Crystal	Space group	System	Theory	Remark	Formation enthalpy [eV/atom]	expt.
Ni2B	I4/mcm	-	DFT (PBEsol)	-	-0.35	formation enthalpy = -63.8 kJ/mol (tetragonal, 298 K)
PbFCl-type BaHCl	-	-	DFT (PBE)	doubtful: it includes the strain energy of another functional's geometry	-1.62	-
monoclinic Na3HF2	C2/m	-	DFT-LDA	-	-2.00	-
NaLi6Sc	R-3m	-	RPBE	doubtful: it includes the strain energy of another functional's geometry	0.14	-
monoclinic Hf2VSe6	C2/m	-	MACE-MPA-0 (machine-learned potential)	doubtful: it includes the strain energy of another functional's geometry	-1.08	-
trigonal ordered Sn0.25Si0.75	P3m1	-	LAK	doubtful: it includes the strain energy of another functional's geometry	0.20	-
cubic Co3S4	Fd-3m	-	SevenNet-0 (machine-learned potential)	-	-0.46	formation enthalpy = -359 kJ/mol, or -0.5315 eV/atom (cubic, 298 K)
monoclinic ordered Sn0.5Ge0.5Sb2Te4	P2/m	-	rev-vdW-DF2	-	-0.15	-
hexagonal YTeCl	P63mc	-	DFT (PBEsol)	-	-1.74	-
monoclinic HfSnS4	C2/m	-	MACE-MPA-0 (machine-learned potential)	doubtful: it includes the strain energy of another functional's geometry	-0.93	-
pyrite-type RuSe2	-	-	MACE-MPA-0 (machine-learned potential)	-	-0.43	formation enthalpy = -38.6 kcal/mol (298 K)
rhombohedral ordered PbS0.5Se0.25Te0.25	R3m	-	BLYP	doubtful: it includes the strain energy of another functional's geometry	-0.59	-
Fe3C	R-3c	-	DFT (PBE)	doubtful: it includes the strain energy of another functional's geometry	0.05	Fe3C (Pnma): formation enthalpy = 0.065 eV/atom (298 K)
monoclinic PbCd5Se5Te	Cm	-	DFT (PBE)	-	-0.55	-
orthorhombic IrNiGaBi	Pmn21	-	DFT-LDA	doubtful: it includes the strain energy of another functional's geometry	-0.08	-
monoclinic ZrSnS2Se2	Pm	freestanding sheet, 1 layer thick	PET-MAD-S 1.6 (machine-learned potential)	doubtful: it includes the strain energy of another functional's geometry	-1.02	-
orthorhombic Ba2SrHfTi2O9	Cmmm	-	DFT (r2SCAN)	-	-3.55	-
monoclinic Pt4NiPdSi3	Pm	-	DFT (PBE)	-	-0.63	-
monoclinic ordered TiSi0.5Ge1.5	P2/c	-	BLYP	-	-0.17	-
monoclinic CoPdGeSi	P21	-	MACE-MPA-0 (machine-learned potential)	-	-0.33	-
orthorhombic AgCuNiSn	Pmn21	-	DFT (PBE)	doubtful: it includes the strain energy of another functional's geometry	0.04	-
CaAg	Cmcm	-	DFT-LDA	doubtful: it includes the strain energy of another functional's geometry	-0.34	formation enthalpy = -56 kJ/mol (alpha-TlI type, solution calorimetry)
PdPtGe	Pm	-	vdW-DF-C09	-	-0.45	-
CaHgAs	P-62m	-	revPBE+D3(BJ)	doubtful: it includes the strain energy of another functional's geometry	-0.66	-